[PBE] monoclinic Na3HF2 (space group C2/m), +1.6% axial strain in the [100] direction (remark: doubtful): direction-averaged hole mass mh (harmonic mean) = 3.216 m_0
[PBEsol] trigonal Ni2OTe (space group P3m1), cell parameters taken from Mn2OTe: total magnetic moment per atom = 0.41 μB/atom
[PBE] monoclinic MnFe4Pt2Pd3 (space group Pm): ΔEf = -0.14 eV/atom
[PBEsol] B2 NiMn (space group Pm-3m), +2% biaxial strain in the (001) plane (remark: doubtful): energy relative to the unstrained structure = 3.067 meV/atom
[MACE-MPA-0 (machine-learned potential)] Co3Ni4Cu (space group P3m1), -3% biaxial strain in the (10-10) plane: average volume per atom = 10.7 Å3/atom
[LDA] Zr2TiMoSe8 (space group P2/m) (remark: doubtful: it includes the strain energy of another functional's geometry): ΔEf = -1.03 eV/atom
[LDA] C40 CrSi2 (space group P6222): average volume per atom = 11.4 Å3/atom; vs lab value: volume 12.02 Å³/atom (diffraction)
[PBEsol] simple cubic Sb, initialized in Pm-3m symmetry: bulk modulus B0 = 63 GPa; vs lab value: Sb (R-3m): bulk modulus 38.3 GPa (298 K, isothermal)
[r2SCAN] RuCo2Si6 (space group P-3m1): average volume per atom = 13.3 Å3/atom
[PBE] rhombohedral LaCr12C6 (space group R-3m): ΔEf = -0.02 eV/atom
[PBEsol] cubic NaBr (space group F-43m): mass density = 2.464 g/cm3, avg. NN distance rNN = 2.824 Å, length of lattice vector a = 6.522 Å, minimum distance from Na to any other atom = 2.824 Å; vs lab value: NaBr (NaCl type, Fm-3m): density 3.21 g/cm³
[LAK] trigonal HfSiC2 (space group P3m1) (remark: doubtful: it includes the strain energy of another functional's geometry): ΔEf = -0.17 eV/atom
[optB88-vdW] orthorhombic ZrTi2N3 (space group Immm), -3% [010] uniaxial strain, lateral dimensions fixed: average DOS within approximately ±0.2 eV of the Fermi level = 0.409 states/eV per atom, energy relative to the unstrained structure = 17.77 meV/atom, uniaxial stress (+ tensile, − compressive) = -18.84 GPa
[PBE] cubic Ba2AlTaO6 (space group Fm-3m): average volume per atom = 13.0 Å3/atom
[LDA] rhombohedral GaAlSb2 (space group R3m), [1-100]–[11-20] shear strain: +3.38% (remark: doubtful: the gap is so narrow that the bands may be crossed or inverted): calculated band gap = 0.09 eV
[HSE06@PBE] rhombohedral In3GaO6 (space group R3): calculated band gap = 3.15 eV